First-principles data

* YCuAl [C2/m]: HSE06 density of states within about 0.2 eV of the Fermi level 0.473 states/eV per atom
* Ba$_{2}$Lu$_{2}$O$_{5}$ [P4/mmm], under biaxial strain of +3% in the (001) plane, other dimensions fixed: r2SCAN (remark: without LO-TO splitting) highest zone-center phonon frequency 716 cm-1
* Sc$_{6}$Sn$_{2}$SiTe$_{3}$ [C2/m]: r2SCAN lowest optical phonon at the zone centre (negative if imaginary) 76.18 cm⁻¹
* LaNbSe$_{4}$ [P2/c]: TASK (remark: doubtful) hole mass (harmonic mean over directions) 0.499 m_e
* Ca$_{6}$ZrSe$_{8}$ [Fm$\bar{3}$m]: TASK calculated band gap 2.73 eV
* Ga2PSb [R3m], +2.4% biaxial strain in the (0001) plane: PBEsol (remark: without LO-TO splitting) highest zone-center phonon frequency 345 cm-1
* beryllium telluride [P4$_{2}$/mnm], -1% [110] uniaxial strain: SevenNet-l3i5 (machine-learned potential) energy relative to the unstrained cell 0.229 meV/atom, uniaxial stress, positive in tension -0.300 GPa
* Zn$_{3}$Sn$_{2}$SiP$_{6}$ [C2]: r2SCANh volume 21.1 Å³/atom
* BaRh$_{2}$Zn$_{3}$ [P6/mmm]: PBEsol density of states within about 0.2 eV of the Fermi level 0.284 states/eV per atom, shear modulus (Hill average) 37.25 GPa, Young's modulus (Hill average) 98.97 GPa, elastic constant C11 117.1 GPa, elastic constant C12 65.04 GPa, elastic constant C13 90.31 GPa
* antiferrodistortive strontium titanate, +3.6% shear deformation between [110] and [001]: r2SCAN calculated smallest direct gap 2.248 eV; vs measured: unstrained SrTiO3 (perovskite, I4/mcm): band gap 3.26 eV (single crystal, 3 K, optical absorption)
* TiSi2-type RuAl$_{2}$, -1.5% [010] uniaxial strain: r2SCAN volume 13.6 Å³/atom
* Zr3CuAu2Ga3Sn3 [P-1]: PBEsol volume 18.4 Å³/atom
* Ru$_{2}$Al$_{3}$ [I4/mmm], +2.25% shear deformation between [100] and [001]: HSE06 density of states within about 0.2 eV of the Fermi level 0.182 states/eV per atom, energy relative to the unstrained cell 2.407 meV/atom, shear stress 2.641 GPa
* CsAuCaTe2 [Cmme]: sX-LDA calculated smallest direct gap 2.475 eV
* ordered Ga$_{0.75}$Al$_{0.25}$As [R3m]: r2SCAN (remark: without LO-TO splitting) highest zone-center phonon frequency 374 cm-1
* Rh$_{2}$CuAl [P4/mmm]: PBEsol volume 12.8 Å³/atom
* ScAgS$_{2}$ [P$\bar{4}$2$_{1}$m]: HSE06 formation energy -1.37 eV/atom
* TaHfCN [R3m]: r2SCAN density of states within about 0.2 eV of the Fermi level 0.287 states/eV per atom, mean Fermi velocity 7.825 10⁵ m/s, Drude plasma energy (mean over directions) 6.944 eV, Drude plasma energy (in the basal plane) 7.623 eV, Drude plasma energy (along c) 5.334 eV, resistivity times mean free path, ρλ (mean over directions) 9.115 10⁻¹⁶ Ω m²
* strontium stannate [Cmcm], -0.8% [100] uniaxial strain: PBEsol energy relative to the unstrained cell 0.776 meV/atom, uniaxial stress, positive in tension -2.371 GPa
* KAlSbH [R3m], biaxial ε$_{∥}$ = -1%, (0001) plane: PBEsol (remark: without LO-TO splitting) highest zone-center phonon frequency 1547 cm-1
* ScIn3N4 [P-43m]: HSE06 calculated band gap 2.09 eV
* Na$_{2}$PtS$_{2}$ [Immm]: LDA (remark: doubtful) mean electron effective mass 0.38 m_e
* ordered Sn$_{0.4}$Ge$_{0.6}$ [R3m]: HSE06 volume 27.6 Å³/atom
* HgMgSe2 [Pmc21], +3.6% biaxial strain in the (001) plane, other dimensions held: PBEsol (remark: without LO-TO splitting) highest zone-center phonon frequency 247 cm-1